In the lab, TaS2 (P63/mmc) shows a work function of 5.6 eV. At the r2SCAN+rVV10 level, the (0001) surface of 2H-TaS2 (space group P63/mmc) shows a work function Φ of 6.0 eV.

At the r²SCAN level, a (001)-oriented surface of Sc₄Ge₂O₄Te (space group I4/mmm) shows a work function Φ of 5.8 eV.

At the r²SCAN level, a (112̄3)-oriented surface of Ta₂NiAl₃ (space group R3̄m) (no spin) shows a work function Φ of 4.4 eV.

At the r²SCAN level, a (101̄2)-oriented surface of CaBeSi (space group P6₃/mmc) shows a work function Φ of 3.6 eV.

At the r2SCAN+rVV10 level, the (001) surface of Pd3Se4 (space group C2/m) shows a work function Φ of 5.5 eV.

According to r²SCAN, the (110) surface of Sc3C4 (space group P4/mcc) has a work function Φ of 3.2 eV.

At the r²SCAN level, a (210)-oriented surface of Nb₆IrSi (space group Pm3̄) shows a work function Φ of 4.1 eV.

According to r2SCAN+rVV10, a (111)-oriented surface of LiScAl₂ (space group P4/mmm) has a work function Φ of 3.8 eV.

According to GGA-PBEsol, a (112̄0)-oriented surface of CrTaN₂ (space group P6₃/mmc) has a work function Φ of 4.1 eV.

According to r²SCAN, a (112)-oriented surface of Ca₂AuIn₈ (space group P4/mmm) has a work function Φ of 3.8 eV.

At the GGA-PBEsol level, a (101̄1)-oriented surface of TaCrGe (space group P6̄2m) (no spin) shows a work function Φ of 4.0 eV.

At the GGA-PBEsol level, a (101̄)-oriented surface of SrSc₃Te₆ (space group C2/m) shows a work function Φ of 5.3 eV.

According to r2SCAN+D4, a (0001)-oriented surface of PtAuTe₄ (space group P3̄m1) has a work function Φ of 4.7 eV.

At the r²SCAN level, a (101)-oriented surface of ScGaAl₂ (space group P4/mmm) shows a work function Φ of 4.1 eV.

At the GGA-PBEsol level, the (211) surface of Sc2Hg2O (space group Fd-3m) shows a work function Φ of 3.3 eV.

At the r²SCAN level, a (130)-oriented surface of MgIn (space group I4₁/a) shows a work function Φ of 4.0 eV.

At the r²SCAN level, a (103)-oriented surface of TaW₂Si₆ (space group I4/mmm) shows a work function Φ of 5.1 eV.

At the GGA-PBEsol level, a (112̄)-oriented surface of TaNiB₂ (space group C2/m) (no spin) shows a work function Φ of 5.0 eV.

In experiments on V2O3 (R-3c), the work function is 4.9 eV (average for clean surface). According to r²SCAN, a (101̄4)-oriented surface of corundum-type V₂O₃ (space group R3̄c) has a work function Φ of 4.2 eV.

According to r²SCAN, the (210) surface of In8SnO8 (space group Fm-3m) has a work function Φ of 4.5 eV.

At the LDA level, a (101̄1)-oriented surface of U₂Mo (space group P6/mmm) shows a work function Φ of 4.1 eV.

In the lab, TaC (Fm-3m) shows a work function of 3.8 eV. At the r²SCAN level, a (101̄0)-oriented surface of TaC (space group P6₃/mmc) shows a work function Φ of 3.6 eV.

According to r²SCAN, the (10-10) surface of Ti5Sb3 (space group P63/mcm) has a work function Φ of 4.3 eV.

At the r²SCAN level, the (100) surface of ScO (space group Fm-3m) shows a work function Φ of 2.1 eV.

According to r²SCAN, a (011̄8)-oriented surface of Sc₃B₄S (space group R3̄m) has a work function Φ of 3.7 eV.

At the r²SCAN level, a (130)-oriented surface of eta-AuSn₄ (space group Ccce) shows a work function Φ of 4.1 eV.

According to r²SCAN, the (01-12) surface of TiNb2C3 (space group P-3m1) has a work function Φ of 3.6 eV.

At the r²SCAN level, a (101̄0)-oriented surface of LaPd₂Hg₃ (space group P6/mmm) shows a work function Φ of 4.0 eV.

According to r²SCAN, a (131)-oriented surface of Ta₄Nb₂C₅ (space group C2/m) has a work function Φ of 3.6 eV.

At the r²SCAN level, a (213̄1)-oriented surface of Sc₂TaB₆ (space group P6/mmm) shows a work function Φ of 3.7 eV.

At the r²SCAN level, the (001) surface of YCoC (space group Pmmm) shows a work function Φ of 2.9 eV.

At the r²SCAN level, the (0001) surface of Na3F2 (space group R-3m) shows a work function Φ of 3.6 eV.